| Formula | Symmetry | System | experiment | Functional | Remark | Result |
|---|---|---|---|---|---|---|
| Hf<sub>5</sub>Cd | No. 123 | - | - | PET-OMat-S (machine-learned potential) | - | cell volume per atom 22 Å³/atom |
| HfNbSi2C4 | P3m1 | - | - | r²SCAN+rVV10 | - | heat of formation -0.1 eV/atom |
| AgHTe | No. 11 | at the lattice parameters of NaHTe | - | HSE06 | - | calculated band gap E<sub>g</sub> 1.4 eV |
| In<sub>4</sub>AlSb<sub>3</sub>P<sub>2</sub> | No. 8 | - | - | PET-OMAD-S (machine-learned potential) | - | wavenumber of the lowest-lying optical phonon at the Brillouin zone centre (negative if imaginary) 37.72 cm⁻¹ |
| CsSbI<sub>6</sub> | No. 166 | - | - | PET-OMat-S (machine-learned potential) | - | bulk modulus K 9 GPa |
| AuInSSe | No. 24 | - | - | SevenNet-0 (machine-learned potential) | - | heat of formation -0.3 eV/atom |
| MoSnO<sub>2</sub> | No. 12 | - | - | HSE12s | - | maximum local spin moment 1.946 μ_B |
| Ba<sub>2</sub>HfZrO<sub>6</sub> | No. 225 | (001) biaxial strain, ε = -3% | - | RS-DDH | - | calculated min. direct gap 5.261 eV |
| CsAgO2 | C2/c | - | - | PBEsol | - | cell volume per atom 24 Å³/atom |
| SrZnSO<sub>5</sub> | No. 15 | - | - | PBEsol | - | m<sub>e</sub>* 0.36 m0 |
| Li<sub>2</sub>Cd<sub>2</sub>BrCl<sub>5</sub> | No. 1 | - | - | HSE06 | without LO-TO splitting | top zone-centre optical mode 263 cm⁻¹ |
| Ti<sub>2</sub>AlN | No. 166 | - | - | HSE06 | doubtful: it includes the strain energy of another functional's geometry | E − E(P63/mmc) 72.93 meV atom⁻¹ |
| CrIrTe | No. 63 | - | - | r²SCAN+D3(BJ) | - | heat of formation -0.2 eV/atom |
| Rh<sub>2</sub>PtAl | No. 123 | - | - | r2SCAN | without LO-TO splitting | top zone-centre optical mode 254 cm⁻¹ |
| La<sub>2</sub>AuGe | No. 225 | - | - | PBEsol | without LO-TO splitting | top zone-centre optical mode 124 cm⁻¹ |
| LaYCN<sub>2</sub>O<sub>2</sub> | No. 156 | - | - | DD-r²SCANH | - | calculated min. direct gap 5.943 eV |
| Ti4SiSn | C2/m | - | - | PET-OMAD-S (machine-learned potential) | - | cell volume per atom 16 Å³/atom |
| NbMnRuIr | F-43m | +1% biaxial strain in the (111) plane, other dimensions held | - | r2SCAN | - | wavenumber of the lowest-lying optical phonon at the Brillouin zone centre (negative if imaginary) 171.2 cm⁻¹ |
| C2HgN2S2 | P21/c | - | - | HSE06+D3(BJ) | - | calculated min. direct gap 3.746 eV |
| Zn<sub>2</sub>SeTe | No. 122 | - | - | r2SCAN | - | heat of formation -0.7 eV/atom |
| InGaPSb | No. 160 | - | - | PBEsol | - | wavenumber of the lowest-lying optical phonon at the Brillouin zone centre (negative if imaginary) 31.71 cm⁻¹ |
| MgSr2Zn | P4/mmm | - | - | HSE06 | - | wavenumber of the lowest-lying optical phonon at the Brillouin zone centre (negative if imaginary) 76.24 cm⁻¹ |
| MgZnTe<sub>2</sub> | No. 31 | - | - | r2SCAN | - | crystallographic density D<sub>x</sub> 4.598 g cm⁻³; average nearest-neighbor distance 2.688 angstrom; unit cell dimension a 4.423 angstrom; unit cell dimension b 7.759 angstrom; c-axis length 7.258 angstrom; Zn–neighbour distance averaged over the 4 closest atoms 2.672 angstrom |
| In<sub>2</sub>GaAlSb<sub>4</sub> | No. 160 | - | - | PET-OMAD-S+D3(BJ) (machine-learned potential) | - | cell volume per atom 30 Å³/atom |
| CsMgSbBr<sub>6</sub> | No. 149 | under 6 GPa pressure | - | r2SCAN | - | cell volume per atom 31 Å³/atom |
| SbGaSO6 | P312 | - | - | r²SCAN+D3(BJ) | - | calculated band gap E<sub>g</sub> 1.9 eV |
| Sr<sub>3</sub>OS<sub>2</sub> | No. 164 | - | - | HSE06 | - | Γ-point frequency of the computational cell's topmost phonon branch 339.6 cm⁻¹ |
| Rb2PdF2IBr | Pm | - | - | RS-DDH | - | calculated band gap E<sub>g</sub> 3.1 eV |
| Zn<sub>5</sub>S<sub>2</sub>SeTe<sub>2</sub> | No. 160 | - | - | PET-OMat-S (machine-learned potential) | - | heat of formation -0.6 eV/atom |
| K3Cu3P2 | R-3m | at 1 GPa | K3Cu3P2 (R-3m) at ambient pressure: volume = 23.53 Å³/atom (diffraction) | PBEsol | - | cell volume per atom 22 Å³/atom |
| HfAuCuZn | F-43m | - | - | r2SCAN | - | cell volume per atom 16 Å³/atom |
| GaAl<sub>3</sub>As<sub>3</sub>Sb | No. 38 | - | - | TASK | - | m<sub>e</sub>* 0.13 m0 |